Simulation summary

compound	space group	system	functional	remark	result	lab value
SiGe₅N₈	Pm, monoclinic	+0.5% isotropic strain within the (001) plane	LDA	-	unit cell dimension a 7.985 Å; b lattice parameter 3.059 Å; c-axis lattice parameter 7.945 Å; calculated density 4.979 g cm⁻³; nearest-neighbor distance averaged over all atoms 1.804 Å; minimum first-shell coordination distance d_min of N 1.731 Å	-
iron cobalt silicide (FeCoSi)	P3̄m1, trigonal	-1.2% isotropic strain within the (0001) plane	PBE	-	DOS within ~0.2 eV of EF 0.587 states/eV per atom; spin polarization P close to the Fermi level -8.86 %; largest single-site spin moment (m_max) 2.672 μ_B; mean in-plane stress (negative in compression) -5.683 GPa	-
zinc-blende SiGe	F4̄3m, cubic	(001) in-plane biaxial strain of +1%, no out-of-plane cell relaxation	GFN1-xTB (tight binding)	without LO-TO splitting	ω_max(Γ) 320 cm-1	Si0.5Ge0.5 (diamond-type random alloy, Fd-3m): highest zone-centre phonon = 490 cm⁻¹ (film, 300 K, Raman scattering)
Cu₅FBr₄	I4/mmm, tetragonal	under 3 GPa pressure	rVV10	-	DOS within ~0.2 eV of EF 0.094 states/eV per atom	-
copper selenide (Cu₃Se₂)	P4mm, tetragonal	-	PET-OMAD-S (machine-learned potential)	-	atomic volume 16 Å³ per atom	Cu3Se2 (P-421m): volume = 17.56 Å³/atom (diffraction)
anatase TiO₂	I4₁/amd, tetragonal	(001) in-plane biaxial strain of +2%, no out-of-plane cell relaxation	PBE	-	strain energy 13.02 meV atom⁻¹; mean in-plane stress (negative in compression) 8.395 GPa	-
YSc₃AlInP₆	Pmm2, orthorhombic	-	SevenNet-l3i5 (machine-learned potential)	-	atomic volume 20 Å³ per atom	-
AgSnAs	P42/mmc	-	PBEsol	-	atomic volume 25 Å³ per atom	-
VWCN	P3m1, trigonal	-	PBEsol	-	DOS within ~0.2 eV of EF 0.206 states/eV per atom; avg. Fermi velocity vF 2.757 10⁵ m/s; directionally averaged bare plasma frequency 2.144 eV; free-carrier plasma energy in the ab plane 2.209 eV; ħω_p,c 2.009 eV; orientationally averaged ρλ figure of merit 32.11 10⁻¹⁶ Ω m²	-
lead gallium oxide (PbGa₂O₄)	Cc, monoclinic	+1.5% isotropic strain within the (001) plane	PBE	-	atomic volume 16 Å³ per atom	unstrained PbGa2O4 (P1): volume = 15.07 Å³/atom (diffraction)
InNa3O2	Pmmm	-	PBEsol	-	DOS within ~0.4 eV of EF 0.247 states/eV per atom	-
W₄Se₃Te₅	P3m1, trigonal	-0.8% isotropic strain within the (0001) plane	rev-vdW-DF2	-	strain perpendicular to the (0001) plane 0.371 %	-
Mn-In-Al compound MnInAl	Fmmm, orthorhombic	-0.8% isotropic strain within the (010) plane	PBEsol	-	computed E_gap 0.0 eV	-
lead tin titanium oxide (Pb₃SnTi₂O₉)	Cm, monoclinic	-	BLYP	-	electron effective mass m* 1.24 m_e	-
magnesium cadmium tin oxide (MgCdSn₂O₆)	R3, rhombohedral	uniaxial strain ∥ [11̄00]: -1%	PBEsol	-	atomic volume 12 Å³ per atom	-
magnesium oxide (MgO)	-	-	r²SCAN	without LO-TO splitting	ω_max(Γ) 399 cm-1	highest zone-centre phonon = 396 cm⁻¹ (rocksalt, single crystal, 300 K, infrared spectroscopic ellipsometry)
RuWCN	Pmm2	-	LDA	doubtful: it includes the strain energy of another functional's geometry	formation energy from the elements 0.1 eV/atom	-
molybdenum sulfide (MoS₂)	-	isolated sheet	revPBE	-	conduction band minimum below the vacuum level 4.2 eV	-
nickel niobium germanide (Ni₄NbGe₃)	Pm, monoclinic	-	PBE	-	atomic volume 14 Å³ per atom	-
Cd₆S₅Se	Cm, monoclinic	-	MACE-MPA-0 (machine-learned potential)	without LO-TO splitting	ω_max(Γ) 271 cm-1	-
indium selenide (InSe)	-	isolated sheet, +0.8% in-plane uniaxial strain perpendicular to the shortest lattice vector	HSE06@PBE	-	computed lowest direct bandgap 2.018 eV	-
Ta-Sn compound TaSn	P3̄m1, trigonal	-	r²SCAN+rVV10	doubtful	DOS within ~0.2 eV of EF 0.486 states/eV per atom	-
platinum cobalt nickel silicide (PtCoNiSi₆)	Imm2, orthorhombic	-	PBE	-	atomic volume 14 Å³ per atom	-
magnesium niobium oxide (MgNb₂O₆)	P2₁/c, monoclinic	-	PBE	doubtful: it includes the strain energy of another functional's geometry	energy difference ΔE with respect to the Pbcn ordered configuration 39.07 meV atom⁻¹	-
trigonal Te	P3₁21, trigonal	+2% isotropic strain within the (0001) plane	PET-MAD-S 1.6+D3(BJ) (machine-learned potential)	-	atomic volume 36 Å³ per atom	unstrained Te (P3121): volume = 34.00 Å³/atom (diffraction)
scandium gold germanide (ScAuGe)	P6₃mc, hexagonal	under 15 GPa pressure	r²SCAN	-	computed E_gap 0.0 eV	-
bismuth iron aluminum oxide (Bi₂FeAlO₆)	R3, rhombohedral	-	SCAN	not the ground state	electron effective mass m* 4.00 m_e	-
BaMgZrTiO₆	F4̄3m, cubic	-	PBEsol+U	-	computed lowest direct bandgap 1.508 eV	-
Sn2CGe	R3m	+1.5% biaxial strain in the (0001) plane	revPBE	-	DOS within ~0.2 eV of EF 0.167 states/eV per atom	-
ZrSeTe	-	sheet	HSE06	doubtful	conduction band minimum below the vacuum level 5.1 eV	-
Sb2GaP3	Imm2	on the lattice of In2GaP3	vdW-DF2	-	DOS within ~0.2 eV of EF 0.456 states/eV per atom	-
Ge₃Sn₃N₈	Pm, monoclinic	-	WC	-	electron effective mass m* 0.16 m_e	-